Simulation summary

We ran PW91 on Al2B3N4P (space group Imm2) (shear strain of +3.38% between the [001] and [100] directions) and found that its calculated Eg^dir is 1.110 eV. As measured, unstrained Sb2Se3 (orthorhombic, Pnma) has a smallest direct gap of 1.17 eV (298 K). When orthorhombic antimony selenide (space group Pnma) (biaxially strained by -2.25% in the (100) plane) is calculated with HSE06@PBE, the calculated Eg^dir is 1.295 eV. We ran DFT (PBEsol) on K2RbBiBr6 (space group Fm-3m) and found that its calculated Eg^dir is 3.327 eV. When aluminum arsenate (space group I-4) (under uniaxial strain of -3% in the [001] direction) is calculated with GW (G0W0@PBE), the calculated Eg^dir is 7.720 eV. We ran vdW-DF-cx on moschelite (HgI) (space group I4/mmm) and found that its calculated Eg^dir is 1.835 eV. When a sheet of Bi2SeTe2 is calculated with DFT (PBEsol), the calculated Eg^dir is 1.164 eV. When RbLiTa2O6 (space group Fm-3m) (under 10 GPa pressure) is calculated with HSE06@PBE, the calculated Eg^dir is 4.089 eV. We ran HSE06@PBE on YInGaN3 (space group C2/m) (at 6 GPa) and found that its calculated Eg^dir is 2.087 eV. We ran r2SCAN+D3(BJ) on SiS2-type beryllium iodide and found that its calculated Eg^dir is 4.448 eV. When NaPbI3 (space group Pm-3m) is calculated with HSEsol, the calculated Eg^dir is 1.881 eV. In experiments on unstrained GaAs (zincblende, F-43m), the band gap is 1.42 eV (297 K, earlier measurement quoted from literature). We ran hybrid DFT (HSE06) on ZB gallium arsenide (biaxially strained by +0.75% in the (001) plane) and found that its calculated Eg^dir is 0.909 eV. When In2AlGaO6 (space group R3) (biaxially strained by -2% in the (0001) plane) is calculated with GLLB-SC, the calculated Eg^dir is 4.496 eV. Experimentally, InSe (P63/mmc) has a band gap of 1.34 eV (as the energy of the lowest free exciton, at 17 K, by optical absorption, on a single crystal). We ran hybrid DFT (HSE06) on beta-indium monoselenide (under 1.5 GPa pressure) and found that its calculated Eg^dir is 1.138 eV. As measured, GeO2 (P42/mnm) has a band gap of 4.68 eV (rutile, 10 K, optical absorption). We ran GW (G0W0@PBE) on rutile germanium dioxide (space group P42/mnm) and found that its calculated Eg^dir is 3.134 eV. We ran HSE06@PBE on gold(III) oxide (space group Fdd2) (under uniaxial strain of +2.4% in the [001] direction) and found that its calculated Eg^dir is 2.780 eV. We ran hybrid DFT (HSE06) on a sheet of cadmium fluoride and found that its calculated Eg^dir is 5.909 eV. When ZnGeO2 (space group C2/m) (under 3 GPa pressure) is calculated with DFT-LDA, the calculated Eg^dir is 1.445 eV. When SnGeSSe (space group Pm) (shear strain of +1.5% between the [010] and [100] directions) is calculated with HSE06@PBE, the calculated Eg^dir is 1.328 eV. We ran DFT (PBEsol) on yttrium fluoride (space group Pm-3m) (optimized from Pm-3m input geometry) and found that its calculated Eg^dir is 7.763 eV. When LaYO3 (space group P3m1) is calculated with HSEsol, the calculated Eg^dir is 5.955 eV. We ran HSE06@PBE on InGaAlP3 (space group P3m1) (ε = -2.25% along [1-100], all other strain components zero) and found that its calculated Eg^dir is 1.784 eV. We ran DFT (PBE) on NaAgAl2S4 (space group C2/m) (under 1 GPa pressure) and found that its calculated Eg^dir is 2.399 eV. When unstrained SnS (Pnma) is measured, the smallest direct gap is 1.23 eV (20 K, photoreflectance). We ran PBE0@PBE on β-tin monosulfide (space group Cmcm) (under uniaxial strain of +0.8% in the [001] direction) (remark: doubtful) and found that its calculated Eg^dir is 1.955 eV. In the lab, InGaP2 (alloy, F-43m) shows a band gap of 1.9 eV (295 K). We ran DFT (PBE) on CuAu-ordered InGaP2 and found that its calculated Eg^dir is 0.755 eV.